Ba2NbO6Zr (P4/mmm, #123)
functional: GGA-PBE
formation energy: -3.06 eV per atom

Al5Ta3 (Pmmm, #47), (001) biaxial strain, ε = -1%
functional: GGA-PBEsol
density of states within about 0.2 eV of the Fermi level: 0.483 states/eV per atom

Co2Ir (I4/mmm)
functional: MACE-MPA-0 (machine-learned potential)
remark: not the ground state
shear modulus (Hill average): 137.1 GPa
Young's modulus (Hill average): 348.6 GPa
elastic constant C11: 459.2 GPa
elastic constant C12: 108.1 GPa
elastic constant C13: 195.5 GPa
elastic constant C33: 372.4 GPa

1T-stannic selenide
functional: PBE+D3(BJ)
density: 5.987 g/cm³
mean distance to the nearest neighbour: 2.731 Å
lattice constant a: 3.841 Å
lattice constant c: 6.004 Å
mean distance from the Se site to its 3 nearest neighbours: 2.731 Å
measured: density 6.01 g/cm³ (trigonal), a = 3.811, c = 6.137 Å (powder X-ray diffraction)